DFT results

ZnAl2P2I2 (C2), C2 order with 50% unlike pairs by GGA-PBE → volume 28.5 Å³ per atom
Al3InAs4 (P-43m), +1% uniaxial strain along [110] by r²SCAN → volume 24.2 Å³ per atom
AuCuSn2 (P-3m1), +1.6% biaxial strain in the (0001) plane by DFT-LDA → volume 20.1 Å³ per atom
Ga2InSb3 (P3m1) by GGA-PBEsol → volume 30.4 Å³ per atom
palladium(II) sulfide (P4_2/mmc) by GGA-PBEsol → volume 18.5 Å³ per atom [experimental value: PdS (P42/m): volume 17.08 Å³/atom (diffraction)]
Mn4Ni4P7 (I4/mmm) by GGA-PBE → volume 12.2 Å³ per atom
CaCu5-type SrCu5 (P6/mmm) by AM05 → volume 15.3 Å³ per atom [experimental value: volume 16.21 Å³/atom (diffraction)]
cuprous bromide (Fm-3m) by DFT-LDA → volume 17.4 Å³ per atom [experimental value: CuBr (F-43m): volume 23.09 Å³/atom (diffraction)]
TaTiRe2 (P2/m) by GGA-PBEsol → volume 15.4 Å³ per atom
Cr5P4I4 (P3m1), +2% biaxial strain in the (0001) plane by GGA-PBEsol → volume 21.2 Å³ per atom
HfZrGe2O8 (Pmm2), at 2 GPa by PBE+D3(BJ) → volume 10.5 Å³ per atom
SnGe3 (C2/m) by GFN1-xTB (tight binding) → volume 26.0 Å³ per atom
simple cubic germanium (Pm-3m) by PW91 → volume 20.0 Å³ per atom [experimental value: Ge (Fd-3m): volume 22.63 Å³/atom (diffraction)]
MgHgSeTe (Pmm2) by GGA-PBEsol → volume 30.6 Å³ per atom
InCu3O2 (P2), +2.4% uniaxial strain along [100] by GGA-PBE → volume 16.2 Å³ per atom
B2 PdIn by PET-MAD-S 1.6 (machine-learned potential) → volume 17.6 Å³ per atom